Simulation summary

At the r2SCAN meta-GGA level, monoclinic Li2NiMn2O6 in C2/m (remark: the magnetic order is undecided) shows a maximum local magnetic moment of 2.51 μB, a μ_0M of 0.00 T and a ferromagnetic stabilization energy relative to the lowest competing magnetic order of -29.1 meV per magnetic atom. According to DFT (PBEsol), trigonal Ag5Pb2O6 in P-31m has a mean atomic volume of 15.0 Å3/atom. As measured, it has a volume of 15.13 Å³/atom (diffraction). At the r²SCAN+U level, monoclinic CrTiSiO5 in C2 shows a maximum local magnetic moment of 2.45 μB, a μ_0M of 0.00 T and a ferromagnetic stabilization energy relative to the lowest competing magnetic order of -44 meV per magnetic atom. According to mBJ, rhombohedral Ba3LaBi3 in R3c has a mBJ-calculated energy gap E_g of 1.04 eV. At the r2SCAN meta-GGA level, trigonal CoAs2O6 in P-31m shows a mean atomic volume of 9.9 Å3/atom. At the r²SCAN+U+rVV10 level, orthorhombic VCl4 in I222 (remark: the magnetic order is undecided) shows a magnetic moment of 0.20 Bohr magnetons per atom. According to r²SCAN+U, tetragonal K2CoZrO4 in I-4 has a heat of formation of -2.32 eV atom⁻¹. According to r2SCAN meta-GGA, triclinic CrO2·H2O in P1 has a magnetic moment of 0.00 Bohr magnetons per atom. At the DFT (PBE) level, D019 Fe3Ga in P6_3/mmc shows a maximum local magnetic moment of 2.27 μB, a μ_0M of 1.59 T, an absolute value of the spin polarization at E_F of 50 % and a ferromagnetic stabilization energy relative to the lowest competing magnetic order of 66 meV per magnetic atom. In experiments on Fe3Ga (Fm-3m), the ordered moment is 2.18 μB (for Fe, 298 K, site D). According to PBEsol+DMFT at 600 K with a fixed double counting, paramagnetic, NiMnTe2 in P-3m1 (double counting: fixed, kelvin: 600) has an E_g (DMFT, paramagnetic) of 0.0 eV, a largest long-lived local moment along one axis in paramagnetic DMFT of 3.9 μB and a largest DMFT instantaneous local moment m_inst along the spin quantisation axis of 3.97 μB. At the DFT (PBE) level, orthorhombic KCaSb in Pnma shows a calculated band gap E_g of 1.58 eV. At the r²SCAN+rVV10 level, KMg2PCl2 in P-3m1 shows a magnetic moment of 0.00 Bohr magnetons per atom. According to r²SCAN+D4, monoclinic (ClO2)ClO4 in Cc has a heat of formation of 0.14 eV atom⁻¹. According to r²SCAN+rVV10, hexagonal WCoB in P-62m has a crystallographic density D_x of 13.85 g/cm³, an energy above the lowest-energy combination of other phases of 95 meV atom⁻¹, an E_coh of 6.85 eV atom⁻¹ and an electronic DOS g(E_F) of 0.51 per eV per atom. When WCoB (Pnma) is measured, the density is 13.69 g/cm³. According to HSE06 hybrid DFT, rhombohedral NaMg2Zn2Sb3 in R-3m has a calculated band gap E_g of 1.12 eV. According to r²SCAN+U, tetragonal Bi2NiO6 in P4_2/mnm has a maximum local magnetic moment of 1.69 μB, a μ_0M of 0.00 T and a ferromagnetic stabilization energy relative to the lowest competing magnetic order of -12 meV per magnetic atom. According to DFT (PBE), trigonal Hf2SbS4Br3 in P-3 has a mean atomic volume of 33.4 Å3/atom. According to r²SCAN+rVV10, monoclinic ordered TiSe0.6S1.4 in Cm has a mean atomic volume of 20.2 Å3/atom. According to DFT (PBE), monoclinic W4Co4B3 in Pm has a crystallographic density D_x of 13.73 g/cm³, an energy above the lowest-energy combination of other phases of 138 meV atom⁻¹, an E_coh of 6.81 eV atom⁻¹ and an electronic DOS g(E_F) of 0.77 per eV per atom. According to DFT (PBEsol), cubic La3AlO in Pm-3m has a crystallographic density D_x of 6.22 g/cm³ and an electronic DOS g(E_F) of 0.56 per eV per atom. According to r2SCAN meta-GGA, modified pyrochlore RbFe2F6 has a maximum local magnetic moment of 3.78 μB, a μ_0M of 0.01 T, an absolute value of the spin polarization at E_F of 20 % and a ferromagnetic stabilization energy relative to the lowest competing magnetic order of -42 meV per magnetic atom. According to r²SCAN+rVV10, triclinic CuCl4 in P-1 has a calculated direct gap E_g^dir of 1.15 eV. At the r²SCAN+rVV10 level, tetragonal RbAuCl2 in I4/mcm shows a crystallographic density D_x of 5.10 g/cm³ and an E_coh of 3.14 eV atom⁻¹. According to r2SCAN meta-GGA, tetragonal Zr2NiRh5B in I4mm has a maximum local magnetic moment of 0.29 μB, a μ_0M of 0.05 T, an absolute value of the spin polarization at E_F of 30 % and a ferromagnetic stabilization energy relative to the lowest competing magnetic order of 5 meV per magnetic atom. According to r2SCAN meta-GGA, SrGe2 in Cmcm has a heat of formation of -0.34 eV atom⁻¹. At the r²SCAN+rVV10 level, rhombohedral K2Pt3O8 in R-3m (no spin) shows a mean atomic volume of 14.9 Å3/atom. According to r2SCAN meta-GGA, tetragonal LiCuFe2Te4 in I-42m has a mean atomic volume of 26.9 Å3/atom. At the r²SCAN+D4 level, monoclinic (SBr2)(POBr3) in P2_1/m shows a crystallographic density D_x of 3.25 g/cm³ and an energy above the lowest-energy combination of other phases of 72 meV atom⁻¹. At the r²SCAN+D4 level, monoclinic BiSbTeS2 in P2_1/c shows a magnetic moment of 0.00 Bohr magnetons per atom. At the r²SCAN+rVV10 level, triclinic KH2PO4 in P1 shows a heat of formation of -1.95 eV atom⁻¹. When KH2PO4 (I-42d) is measured, the formation enthalpy is -1568.3 kJ/mol (298 K). At the r2SCAN meta-GGA level, VWPt2 in Pmm2 shows a modulus of rigidity (G) of 148 GPa and a Young's modulus E of 380 GPa. According to r2SCAN meta-GGA, rhombohedral Mg3Zr4Al9 in R3m (no spin) has a mean atomic volume of 18.0 Å3/atom.